crystal & space group & system & method & remark & result & measured \\
\hline
columbite TiO2 & - & -3% uniaxial strain along [010] & SevenNet-0 (machine-learned potential) & - & energy relative to the unstrained cell 5.081 meV/atom; uniaxial stress, positive in tension -5.239 GPa & - \\
CaS & Fm-3m & on the lattice of CaSe & LDA & - & calculated band gap 2.3 eV & unstrained CaS (Fm-3m): band gap = 4.41 eV \\
CdZn3Se4 & Cm & at 12 GPa & PBE & - & volume 21 Å³/atom & - \\
MoLi5NAs2 & P4/mmm, No. 123 & - & PBEsol & - & volume 13 Å³/atom & - \\
cubic SrMoO3 & Pm-3m & - & r2SCAN & doubtful: it includes the strain energy of another functional's geometry & formation energy -2.7 eV/atom & formation enthalpy = -306 kcal/mol (298 K) \\
NbWS2Se2 & - & sheet, +1.5% biaxial strain in its plane & CHGNet 0.3.0 (machine-learned potential) & - & energy relative to the unstrained cell 4.101 meV/atom; mean in-plane stress, positive in tension 1.391 N/m & - \\
CsCl & Pm-3m, No. 221 & -1.5% biaxial strain in the (110) plane & PET-OMAD-S (machine-learned potential) & without LO-TO splitting & highest zone-center phonon 105 cm-1 & CsCl (Pm-3m): highest zone-centre phonon = 101 cm⁻¹ (film, far-infrared transmission) \\
Co2Zn2In2O7 & P63/mmc & - & PBE+U & - & volume 13 Å³/atom & - \\
Ga2In2N3As & P3m1, No. 156 & at 1 GPa & r2SCAN+D3(BJ) & doubtful: the k-mesh, or the interpolation on it, may be too coarse & density of states within about 0.2 eV of the Fermi level 0.158 states/eV per atom & - \\
Zn2SSe & P-4m2 & - & PBEsol+U & - & lowest optical phonon at the zone centre (negative if imaginary) 78.59 cm⁻¹ & - \\
CuPt-ordered In2PAs & - & - & PW91 & - & volume 28 Å³/atom & - \\
BiSbS3 & - & free-standing 2D crystal, +1.6% biaxial strain in its plane & PBEsol & - & energy relative to the unstrained cell 2.240 meV/atom; mean in-plane stress, positive in tension 0.966 N/m & - \\
Ga3In4P2As5 & R3m, No. 160 & +2.4% biaxial strain in the (0001) plane & PBE & - & lattice constant a 4.296 Å; lattice constant c 71.44 Å; density 4.822 g/cm³; mean distance to the nearest neighbour 2.555 Å; shortest distance from Ga to its first shell of neighbours 2.484 Å; longest distance from Ga to its first shell of neighbours 2.591 Å & - \\
Al6GaAs6Sb & R3m, No. 160 & - & GFN1-xTB (tight binding) & - & volume 23 Å³/atom & - \\
NiPTe3 & R-3, No. 148 & - & rev-vdW-DF2 & - & volume 24 Å³/atom & - \\
NiCo2Mn & P4/mmm, No. 123 & - & LAK & - & magnetic moment 1.9 μB/atom & - \\
In2GaSbN4 & P3m1 & - & MACE-MPA-0 (machine-learned potential) & - & volume 16 Å³/atom & - \\
Mn3As4O6F6 & I-43m, No. 217 & - & PBE+U & - & magnetic moment 0.3 μB/atom & - \\
InAgO2 & P4/mmm, No. 123 & - & r2SCAN+D3(BJ) & - & density 7.390 g/cm³; mean distance to the nearest neighbour 2.207 Å; lattice constant a 4.109 Å; lattice constant c 3.389 Å; mean distance from the In site to its 4 nearest neighbours 2.055 Å & - \\
GeSi2O6 & C2 & +0.5% biaxial strain in the (001) plane & r2SCAN & - & energy relative to the unstrained cell 0.017 meV/atom; mean in-plane stress, positive in tension 0.445 GPa & - \\
Sb2STe2 & R3m, No. 160 & +0.5% biaxial strain in the (0001) plane & LDA & - & energy relative to the unstrained cell 0.378 meV/atom; mean in-plane stress, positive in tension 0.423 GPa & - \\
Ti2CaBaO6 & Fm-3m, No. 225 & -0.75% biaxial strain in the (111) plane & optB88-vdW & doubtful: the result may have an error that comes from the set-up or the analysis & hole mass (harmonic mean over directions) 1.168 m_e & - \\
AlTiI6 & R3, No. 146 & - & rVV10 & - & lowest optical phonon at the zone centre (negative if imaginary) 22.94 cm⁻¹ & - \\
CuCo3WTa & R3m, No. 160 & - & LDA & - & lattice constant a 4.687 Å; lattice constant c 11.23 Å; density 14.11 g/cm³; mean distance to the nearest neighbour 2.431 Å & - \\
Ni5CoFe2 & P4/mmm, No. 123 & - & PBE & - & density of states within about 0.2 eV of the Fermi level 0.598 states/eV per atom; spin polarisation near the Fermi level -49.78 %; largest spin moment on one atom 2.768 μB & - \\
zinc-blende InAs & F-43m & +1% uniaxial strain along [111] & PBEsol & - & energy relative to the unstrained cell 0.648 meV/atom; uniaxial stress, positive in tension 0.860 GPa & - \\
Ru2CoSi6 & P-3m1, No. 164 & - & PET-OMat-S (machine-learned potential) & - & shear modulus (Hill average) 38.61 GPa; Young's modulus (Hill average) 107.4 GPa; elastic constant C11 197.9 GPa; elastic constant C12 127.0 GPa; elastic constant C13 152.5 GPa; elastic constant C33 224.9 GPa & - \\
CsKFe4As4 & Cmmm & - & PBE & - & density of states within about 0.2 eV of the Fermi level 0.814 states/eV per atom; spin polarisation near the Fermi level -66.22 %; largest spin moment on one atom 0.922 μB & - \\
Ga3InSe4 & P3m1, No. 156 & - & PBE+D3(BJ) & - & elastic constant C13 11.38 GPa; elastic constant C33 35.16 GPa; elastic constant C44 10.68 GPa & - \\
rocksalt ScN & Fm-3m, No. 225 & +2.4% uniaxial strain along [110], other dimensions held & LDA & - & calculated band gap 0.0 eV & unstrained ScN (Fm-3m): band gap = 0.9 eV \\
alpha-Si3N4 & P31c, No. 159 & -1.6% biaxial strain in the (10-10) plane & PBE & - & volume 10 Å³/atom & unstrained Si3N4 (P31c): volume = 10.49 Å³/atom (diffraction) \\
AlMoWTi & F-43m, No. 216 & - & PET-OMat-S (machine-learned potential) & - & lowest optical phonon at the zone centre (negative if imaginary) 143.0 cm⁻¹ & - \\